## BaZn2O3 [Pna21]
DFT-r2SCAN results
shear modulus: 32 GPa
Young's modulus: 85 GPa

## (131)-oriented Ta4Nb2C5 surface [C2/m]
DFT-r2SCAN results
surface energy: 1.92 J/m²

## HfSnO4 [Cmmm]
DFT-HSE06 results
lattice thermal conductivity along a at 300 K by the Boltzmann equation in HSE06: 28.11 W/(m K)
lattice thermal conductivity along b at 300 K by the Boltzmann equation in HSE06: 25.55 W/(m K)
lattice thermal conductivity along c at 300 K by the Boltzmann equation in HSE06: 47.93 W/(m K)
free path beyond which half of the heat is carried at 300 K by the Boltzmann equation in HSE06: 78.1 nm
mean lattice thermal conductivity with one isotope of each element at 300 K by the Boltzmann equation in HSE06: 34.50 W/(m K)
share of the heat-carrying phonons' scattering that is by four-phonon collisions at 300 K by the Boltzmann equation in HSE06: 3.4 %

## Sc2SiTe [I41/amd]
DFT-HSE06 results
density: 4.43 g/cm³
energy above competing phases: 100 meV/atom

## Bi12TiO20 [I23]
DFT-r2SCAN results
electronic permittivity by r2SCAN: 5.80

## BaCu(PO4)F [P212121], temperature: 300
Boltzmann equation in the hybrid HSE06 results
mean width of the phonons, as a share of their frequency, at 300 K by the Boltzmann equation in HSE06: 3.78 %
share of the lattice thermal conductivity that is tunnelling between modes at 300 K by the Boltzmann equation in HSE06: 28.94 %

## (11-20)-oriented α-titanium surface
DFT-r2SCAN results
surface energy: 2.03 J/m²
measured: Ti (P63/mmc): mean surface energy 1.7 J/m²

## FeHfCl6 [P-31c], temperature: 300
Boltzmann equation in PET-OMat, on a structure that the potential relaxed and DFT didn't results
remark: without scattering by spins
mean lattice thermal conductivity at 300 K by the Boltzmann equation in a learned potential: 1.08 W/(m K)
lattice thermal conductivity in its best direction at 300 K by the Boltzmann equation in a learned potential: 1.53 W/(m K)
mean lattice thermal conductivity with one isotope of each element at 300 K by the Boltzmann equation in a learned potential: 1.08 W/(m K)

## Li5InS4 [Pmmn]
strained cells' levels (r2SCAN, without spin-orbit coupling) results
electrons' deformation potential: 1.0 eV

## ordered Ga0.75Al0.25Sb [P-43m]
G0W0 from r2SCAN, with spin-orbit coupling where it matters, at 300 K results
density-of-states mass of the holes by G0W0: 0.50 mₑ

## Sc6Se5 [C2/m]
DFT-r2SCAN results
resistivity at 300 K of a square wire 8 nm wide in r2SCAN, with any correction for spin-orbit coupling: 138.9 μΩ cm
Drude lifetime of the electrons at 300 K: 8.4 fs
phonon-limited resistivity at 77 K by Ziman's formula in r2SCAN, with any correction for spin-orbit coupling: 19.09 μΩ cm
plasma energy in r2SCAN: 2.26 eV
rise of the phonon-limited resistivity with temperature at 300 K in r2SCAN, with any correction for spin-orbit coupling: 0.359 % per K
ratio of the highest to the lowest resistivity by direction in r2SCAN, with any correction for spin-orbit coupling: 1.15

## NaCl-type tin monosulfide
DFT-r2SCAN results
density: 5.10 g/cm³
cohesive energy: 3.50 eV/atom
states at Fermi level: 0.013 per eV per atom
measured: SnS (Pnma): cohesive energy 682 kJ/mol, or 3.53 eV per atom (heats of formation); SnS (orthorhombic, Pnma): density 5.22 g/cm³ (298 K)

## Ga2SbSe4 [P4/nnc]
r2SCAN+rVV10 results
shear modulus: 22 GPa
Young's modulus: 52 GPa

## LiSrSb [Pnma]
DFT-r2SCAN results
volume: 27.5 Å³ per atom
measured: volume 27.29 Å³/atom (diffraction)

## Ba3WN4 [Pbca]
DFT-HSE06 results
volume: 21.7 Å³ per atom

## TiCo4Ga3 [I4/mmm]
DFT-r2SCAN results
largest atomic moment: 0.96 μB
magnetisation: 0.00 T
size of the spin polarisation at Fermi level: 0.00 %
lead of parallel spins over the best other order: -40 meV per magnetic atom

## Rb2LiNbS4 [Fddd]
r2SCAN+rVV10 results
density: 2.88 g/cm³
energy above competing phases: 9 meV/atom
cohesive energy: 4.23 eV/atom

## inverse spinel Zn2SnO4 [Imma]
DFT-HSE06 results
calculated least direct gap: 2.86 eV
density: 6.39 g/cm³
energy above competing phases: 19 meV/atom
measured: Zn2SnO4 (spinel, Fd-3m): density 6.393 g/cm³ (X-ray density)

## ScSn2 [I41/amd]
r2SCAN, with independent particles results
film's extinction coefficient k at 365 nm: 3.16
film's refractive index n at 365 nm: 2.35

## τ-boride Hf2Co21B6
DFT-r2SCAN results
energy of formation: -0.22 eV per atom

## SnIrSe [P21/c]
DD-r2SCANH with spin-orbit coupling results
calculated band gap: 0.76 eV

## ordered Mg2Ge0.5Si0.5 [R-3m], temperature: 300, bands: hse06, carriers: electrons, doping: 19
phonons at Γ and the response to a field (r2SCAN+rVV10) results
static permittivity, as AMSET was given it: 19.4
polar phonon's effective energy: 38 meV

## SrGeTeO6 [P312]
DFT-HSE06 results
calculated band gap: 5.18 eV

## BaCu6As4 [I4/mmm]
DFT-r2SCAN results
volume: 17.8 Å³ per atom